| formula | symmetry | case | experiment | functional | result |
|---|---|---|---|---|---|
| Y2Sc2InN5 | I4/mmm | - | - | GGA-PBE | a-axis lattice constant 3.360 Å; lattice parameter c 23.43 Å; ρ_calc 5.683 g/cm3; mean distance to the closest neighbouring atom 2.285 Å |
| wurtzite MgTe | - | -0.75% biaxial strain in the (0001) plane | unstrained MgTe (P63mc): volume 33.00 Å³/atom (diffraction) | MACE-MPA-0+D3(BJ) (machine-learned potential) | mean atomic volume 33 Å^3/atom |
| orthorhombic MnCoPdNi | Pmmm, orthorhombic | -2% biaxial strain in the (100) plane | - | PET-OMat-S (machine-learned potential) | strain energy per atom 6.222 meV atom⁻¹; mean in-plane normal stress in the tension-positive convention -4.127 GPa |
| hexagonal ordered Na0.5Li0.5S | P6_3/mmc, hexagonal | -1.5% biaxial strain in the (0001) plane | - | RPBE | theoretical min. direct gap 0.895 eV |